compound  symmetry  system  experiment  functional  remark  result
Ba3Si2As4  C2/c  -  -  r2SCAN  -  r2SCAN-calculated ε_inf 8.56
H2S  Pbcm  -  H2S (P42): volume = 15.50 Å³/atom (diffraction)  r²SCAN+D4  -  cell volume per atom 14.4 A^3/atom
Hf3SnO8  P2  -  -  evGW0  -  calculated Eg 6.30 eV
NaNbO2  P63/mmc  -  -  the RPA on formation and cohesion (on r²SCAN's orbitals)  -  RPA cohesive energy 5.65 eV/atom; E_f (RPA) -2.435 eV/atom
Fe5CoAl6  P2/m  -  -  r2SCAN  -  shear modulus of elasticity 76 GPa; tensile modulus 187 GPa
BaSrAuN  R3m  -  -  r2SCAN  -  net magnetic moment μ 0.00 μB/atom
YNi3ZnB  P6/mmm  -  -  r2SCAN  -  K0 154 GPa
LiSr3RuO6  R-3c  -  -  r2SCAN  -  mass per unit volume 5.21 g/cm³; energy relative to competing phases -64 meV per atom; cohesive energy per atom 5.22 eV/atom
BaMgO2  P3121  -  -  r2SCAN  -  mass per unit volume 4.74 g/cm³; energy relative to competing phases 55 meV per atom; cohesive energy per atom 5.17 eV/atom
scheelite-type BaMoO4  -  -  density = 5.01 g/cm³ (tetragonal, 298 K)  r2SCAN  -  mass per unit volume 4.91 g/cm³; energy relative to competing phases -116 meV per atom; cohesive energy per atom 5.93 eV/atom
nickeline (NiAs)  P63/mmc  (11-20) surface, no spin  -  r2SCAN  -  specific surface energy 0.93 J m⁻²
Li4Ni3Ti3Nb2O16  Cm  -  -  r²SCAN+U  -  cell volume per atom 10.4 A^3/atom
FeIr4  I4/m  -  -  r2SCAN  -  K0 320 GPa
CsDyCdSe3(1 3 0) slab  Cmcm  -  -  r²SCAN+rVV10  -  specific surface energy 0.44 J m⁻²
ZrTiC2  R-3m  -  -  r2SCAN  -  shear modulus of elasticity 175 GPa; tensile modulus 423 GPa
CoSn4  Ccce  -  -  r2SCAN  the magnetic order is undecided  net magnetic moment μ 0.00 μB/atom
CuBSeS(1 1 0) slab  I212121  -  -  r2SCAN  -  specific surface energy 0.31 J m⁻²
argutite (GeO2)  -  -  band gap = 4.68 eV (rutile, 10 K, optical absorption), band gap = 4.6 eV (rutile)  HSE06  -  calculated minimum direct energy gap 3.74 eV; calculated band gap in the presence of spin-orbit coupling 3.74 eV
Li3FeCr2O6  C2/m  -  -  r²SCAN+U  -  net magnetic moment μ 0.00 μB/atom
chalcopyrite LiInTe2(1 1 0) slab  I-42d  -  -  r2SCAN  -  ionization energy 5.84 eV
Nb7Ru6B8  P6/m  -  -  r2SCAN  -  net magnetic moment μ 0.00 μB/atom
LiSiBO4  I-4  -  volume = 9.29 Å³/atom (diffraction)  r2SCAN  -  cell volume per atom 9.4 A^3/atom
YIrGe2  Immm  -  -  r2SCAN  -  mass per unit volume 9.34 g/cm³; energy relative to competing phases -29 meV per atom; cohesive energy per atom 5.63 eV/atom; density of states at the Fermi level 0.29 per eV per atom
full-Heusler Co2ZrSn  -  -  density = 8.99 g/cm³ (AlCu2Mn type, X-ray density)  r2SCAN  -  mass per unit volume 8.87 g/cm³; energy relative to competing phases -39 meV per atom; cohesive energy per atom 5.00 eV/atom; density of states at the Fermi level 0.19 per eV per atom
LiCaH  P4/nmm  -  -  r2SCAN  -  net magnetic moment μ 0.00 μB/atom
HgCd2Se2S  Cmc21  -  -  r²SCAN+rVV10  -  cell volume per atom 27.4 A^3/atom
Hf2MoIn  P4/mmm  -  -  PBEsol+DMFT at 600 K with a fixed double counting, paramagnetic  -  Eg (DMFT, paramagnetic) 0.0 eV; DMFT mass enhancement 1/Z 1.04; DMFT Sommerfeld coefficient per mole of formula units 5.6 mJ/(mol K²); highest DMFT-calculated instantaneous local moment along the quantization axis 1.68 μ_B; largest PM-state long-lived site magnetic moment along one axis calculated with DMFT 0.08 μ_B
MnBe3  P4/mmm  -  -  r²SCAN+DMFT at 600 K with a fixed double counting, paramagnetic  -  Eg (DMFT, paramagnetic) 0.0 eV; highest DMFT-calculated instantaneous local moment along the quantization axis 1.80 μ_B; largest PM-state long-lived site magnetic moment along one axis calculated with DMFT 0.70 μ_B
Ti4CN  P21/c  -  -  r2SCAN  -  net magnetic moment μ 0.00 μB/atom
C14 Laves phase TiFe2  P63/mmc  -  -  r2SCAN  -  shear modulus of elasticity 87 GPa; tensile modulus 218 GPa
Co10Ge3O16  R-3m  -  -  r²SCAN+U  -  largest local moment 2.62 μ_B; Js 0.47 T; FM stabilisation energy against the most favourable competing order -37 meV per magnetic atom
ScMnGe  P-62m  -  -  r2SCAN  -  formation energy per atom -0.68 eV/atom